Calculated properties

Formula	Space group	System	Theory	Remark	Result	experiment
Ag2BeGeTe4	I-4	temperature: 300	Boltzmann equation in r2SCAN+rVV10	-	mean lattice thermal conductivity at 300 K by the Boltzmann equation in r2SCAN 1.54 W/(m K); lattice thermal conductivity in its worst direction at 300 K by the Boltzmann equation in r2SCAN 1.34 W/(m K); ratio of the best direction's lattice thermal conductivity to the worst's at 300 K by the Boltzmann equation in r2SCAN 1.22; mean width of the phonons, as a share of their frequency, at 300 K by the Boltzmann equation in r2SCAN 2.91 %; share of the lattice thermal conductivity that is tunnelling between modes at 300 K by the Boltzmann equation in r2SCAN 5.34 %	-
MgGa3GeN5	C2221	(011) surface	DFT-r2SCAN	-	surface energy 1.98 J/m²	-
Mg2PbAs2	P-3m1	-	r2SCAN+rVV10	-	shear modulus 36 GPa; Young's modulus 90 GPa	-
In2Se3	R3m	-	DFT-r2SCAN	-	volume 28.3 Å³ per atom	volume = 27.25 Å³/atom (diffraction)
Cd₃HgSb₃As₂P₃	P2₁, monoclinic	(103̄)-oriented surface	DFT-r2SCAN	perhaps lowered by a distortion	surface energy 0.42 J/m²	-
WTiN₂	P4/mmm, tetragonal	-	r2SCAN, from the Fermi surface	-	mean plasma frequency 8.63 eV	-
BiAsTeSeS	R3m, rhombohedral	-	rev-vdW-DF2	-	formation energy -0.17 eV per atom	-
Ni3SeS2	Imm2	-	r2SCAN, from the Fermi surface	-	mean plasma frequency 3.90 eV	-